Computed values

- tetragonal NH$_{4}$AlF$_{4}$ in P4$_{2}$/mbc, (100) facet, terminated by F over H, from the bulk band edges: HSE electron affinity 1.0 eV
- Zn5Se4S in R3m, (11-20) surface, ending in Zn5Se4S over Zn5Se4S, from the bulk band edges: r²SCAN electron affinity 4.0 eV
- orthorhombic GaTi$_{2}$V$_{2}$Se$_{8}$ in Imm2, (110) facet, terminated by 4 Se over TiV, from the bulk band edges: r²SCAN electron affinity 5.2 eV
- orthorhombic In$_{2}$Te$_{2}$S in Imm2, (130) facet, terminated by In over Te, from the bulk band edges: HSE electron affinity 4.7 eV
- LaGaTiO5 in C2/c, (110) surface, ending in O over LaGaO, from the bulk band edges: HSE electron affinity 2.0 eV
- monoclinic BaTi$_{2}$O$_{5}$ in C2/m, (100) facet, terminated by O over Ba, from the bulk band edges: r²SCAN electron affinity 3.8 eV
- hexagonal LiSrP in P6$_{3}$/mmc, (10$\bar{1}$1) facet, terminated by half a layer of Sr over Li, from the bulk band edges: r²SCAN electron affinity 0.7 eV
- orthorhombic Pb$_{3}$ZrTi$_{2}$O$_{9}$ in Pmm2, (100) facet, terminated by ZrTi$_{2}$O$_{6}$ over Pb$_{3}$O$_{3}$, from the bulk band edges: HSE electron affinity 2.3 eV
- orthorhombic Cu$_{2}$CdSiTe$_{2}$Se$_{2}$ in Fmm2, (111) facet, terminated by half a layer of Cd over Se, from the bulk band edges: r2SCAN+rVV10 electron affinity 4.5 eV
- beta-SnSe in Cmcm, (111) facet, terminated by SnSe over SnSe, from the bulk band edges: r2SCAN+rVV10 electron affinity 4.3 eV; vs observed: SnSe (orthorhombic (GeS-type, Pnma)): electron affinity 4.03 eV ((100) face, photoemission plus optical absorption)
- rhombohedral Ba$_{3}$Sc$_{4}$O$_{9}$ in R$\bar{3}$, (01$\bar{1}$2) facet, terminated by half a layer of BaO over O, from the bulk band edges: HSE electron affinity -0.1 eV
- orthorhombic Ba$_{2}$PdO$_{3}$ in Immm, (101) facet, terminated by Ba over O, from the bulk band edges: r²SCAN electron affinity 1.8 eV
- trigonal SrGeTeO$_{6}$ in P312, (11$\bar{2}$2) facet, terminated by O over 2 O, from the bulk band edges: HSE electron affinity 3.4 eV
- rhombohedral SrCaSeS in R3m, (10$\bar{1}$7) facet, terminated by half a layer of Ca over S, from the bulk band edges: r2SCAN+rVV10 electron affinity 1.9 eV
- cubic YGaF$_{6}$ in Fm$\bar{3}$m, (100) facet, terminated by F over YGaF$_{4}$, from the bulk band edges: r²SCAN electron affinity 3.1 eV
- ZnMn3O7 in R-3, (10-14) surface, ending in half a plane of O over O, half a plane of Zn, Mn, half a plane of O and Mn, from the bulk band edges: r2SCAN+U electron affinity 5.0 eV
- CuAu-I-type Ga$_{2}$SbAs, (001) facet, terminated by half a layer of Ga over As, from the bulk band edges: r2SCAN+rVV10 electron affinity 4.3 eV
- orthorhombic Gd$_{3}$GaO$_{6}$ in Cmc2$_{1}$, (110) facet, terminated by O over Gd, O and Ga, from the bulk band edges: r²SCAN electron affinity 1.3 eV
- NaAgF4 in I4/mcm, (100) surface, ending in 2 F over NaAg, from the bulk band edges: HSE electron affinity 6.8 eV
- monoclinic Ba$_{8}$Ni$_{6}$N$_{7}$ in C2/c, (010) facet, terminated by 2 Ba over 2 N, from the bulk band edges: HSE electron affinity 1.9 eV
- triclinic Gd$_{2}$Cu(SO$_{4}$)$_{2}$(TeO$_{3}$)$_{2}$ in P$\bar{1}$, (011) facet, terminated by half a layer of O over O, half a layer of S, O, half a layer of O and Gd, from the bulk band edges: HSE electron affinity 5.8 eV
- tetragonal Cs$_{3}$CoBr$_{5}$ in I4/mcm, (110) facet, terminated by Cs$_{2}$Br$_{2}$ over Cs, from the bulk band edges: r2SCAN+U+rVV10 electron affinity 3.0 eV
- orthorhombic LaRhS$_{3}$ in Pnma, (001) facet, terminated by S over La, from the bulk band edges: r²SCAN electron affinity 4.0 eV
- monoclinic SrSiN$_{2}$ in P2$_{1}$/c, (010) facet, terminated by Sr over N, from the bulk band edges: HSE electron affinity 0.2 eV
- tetragonal Ag$_{2}$CdGeS$_{4}$ in I$\bar{4}$2m, (103) facet, terminated by S over Ge, from the bulk band edges: r²SCAN electron affinity 4.9 eV
- orthorhombic BaCuScS$_{3}$ in Cmcm, (100) facet, terminated by BaCuScS$_{3}$ over BaCuScS$_{3}$, from the bulk band edges: HSE electron affinity 2.8 eV
- paracelsian-type SrGa$_{2}$Si$_{2}$O$_{8}$, (010) facet, terminated by O (out of 3 O) over GaSiO$_{2}$, 2 O (out of 3 O) and O, from the bulk band edges: r²SCAN electron affinity 3.4 eV
- BaMg2Ti2O7 in Imm2, (010) surface, ending in TiO2 over BaO, from the bulk band edges: r²SCAN electron affinity 3.7 eV
- calcite-type GaBO$_{3}$, (10$\bar{1}$1) facet, terminated by half a layer of Ga over O, from the bulk band edges: r²SCAN electron affinity 3.8 eV
- Ca3SiO in Pnma, (010) surface, ending in half a plane of Ca over O, from the bulk band edges: r²SCAN (remark: The ionisation energy lies outside the usual range, so it may be wrong) electron affinity 1.2 eV
- monoclinic Ba$_{5}$Cd$_{2}$Sb$_{4}$O$_{2}$ in C2/m, (010) facet, terminated by Ba$_{5}$Cd$_{2}$Sb$_{4}$O$_{2}$ over Ba$_{5}$Cd$_{2}$Sb$_{4}$O$_{2}$, from the bulk band edges: HSE electron affinity 2.9 eV
- BaTiOF4 in Pbcm, (001) surface, ending in half a plane of OF2 over BaTiF2, from the bulk band edges: r²SCAN electron affinity 4.5 eV